First-principles data

tetragonal GeSnO₄ (space group P4̄m2), on the lattice of HfSnO4 by DFT (PBEsol) -> theoretical band gap Eg 0.2 eV
B3 zirconium(IV) carbide by r2SCAN+SOC -> theoretical band gap Eg 0.6 eV
rhombohedral Hf₂ZrCN (space group R3m) by SCAN -> theoretical band gap Eg 0.0 eV
tetragonal YScN₂ (yttrium scandium nitride) (space group P4/mmm) by RPBE (remark: doubtful: the gap is so narrow that the bands may be crossed or inverted) -> theoretical band gap Eg 0.1 eV
orthorhombic tin(II) oxide (space group Pmn2₁), +1.5% shear strain between [001] and [100] by HSE06@PBE -> theoretical band gap Eg 2.0 eV; vs experimental value: unstrained SnO (P4/nmm): band gap = 0.7 eV (indirect, optical absorption)
CuAu-ordered Ga2AsP (space group P-4m2) by GW (G₀W₀@LDA) -> theoretical band gap Eg 1.6 eV; vs experimental value: GaP0.5As0.5 (alloy, F-43m): band gap = 2.05 eV
cubic Fe-Ni compound FeNi₂ (space group Fd3̄m) by DFT (PBEsol) -> theoretical band gap Eg 0.0 eV
monoclinic InAlAsBi (space group Pm), on the lattice of InAlAsSb by HSE06 hybrid DFT -> theoretical band gap Eg 0.0 eV
cubic Fe-Co-Mn compound FeCoMn₂ (space group F4̄3m), -2% biaxial strain in the (111) plane by DFT (PBE) -> theoretical band gap Eg 0.0 eV
rhombohedral HfTaC₂ (hafnium tantalum carbide) (space group R3̄m) by TPSS -> theoretical band gap Eg 0.0 eV
NiZn (space group R-3m), on the lattice of CuZn by DFT (PBE) -> theoretical band gap Eg 0.0 eV
W3MoSe12 (space group P4/mmm) by DFT (PBE) -> theoretical band gap Eg 0.0 eV
rhombohedral Ni-Au-Cu-Sn compound Ni₄AuCuSn₂ (space group R3̄m), -3.6% biaxial strain in the (10-10) plane by r2SCAN meta-GGA -> theoretical band gap Eg 0.0 eV
WMoS4 (space group P-6m2), -1% biaxial strain in the (0001) plane by GW (G₀W₀@PBE) -> theoretical band gap Eg 1.3 eV; vs experimental value: unstrained WMoS4 (alloy, P63/mmc): band gap = 1.4 eV (photoluminescence at ambient conditions)
cubic caesium bromide (space group Pm3̄m), on the lattice of TlBr by SCAN -> theoretical band gap Eg 5.0 eV; vs experimental value: unstrained CsBr (CsCl type, Pm-3m): band gap = 7.3 eV (mostly low-temperature values)
orthorhombic ZrNb₃O₈ (zirconium niobium oxide) (space group Pmm2) by DFT (PBE) (remark: doubtful: a missing or small moment may come from starting with too little spin, or none) -> theoretical band gap Eg 0.0 eV
Ta5TiC6 (space group Pmmm) by r2SCAN+rVV10 -> theoretical band gap Eg 0.0 eV
orthorhombic gold sesquioxide (space group Fdd2) by r2SCAN meta-GGA -> theoretical band gap Eg 1.2 eV
monoclinic TaNbN₂ (tantalum niobium nitride) (space group C2), -3.6% uniaxial strain along [100], other dimensions held by PBE0@PBE (remark: doubtful: the step to a band edge, which was taken from another method's bands, may not hold here) -> theoretical band gap Eg 1.7 eV
SiGe5N8 (space group Pm), +1.5% uniaxial strain along [001], other dimensions held by vdW-DF-cx -> theoretical band gap Eg 2.3 eV
L10 PtZn, +2% biaxial strain in the (001) plane, other dimensions held by DFT-LDA -> theoretical band gap Eg 0.0 eV
trigonal ScAlN₂ (scandium aluminum nitride) (space group P3m1), at 12 GPa by HSE03 -> theoretical band gap Eg 4.4 eV
monoclinic GaSc₃N₄ (gallium scandium nitride) (space group Pm) by DFT (PBE) -> theoretical band gap Eg 1.2 eV
cubic boron monophosphide by HSEsol -> theoretical band gap Eg 1.9 eV; vs experimental value: band gap = 2.0 eV (300 K)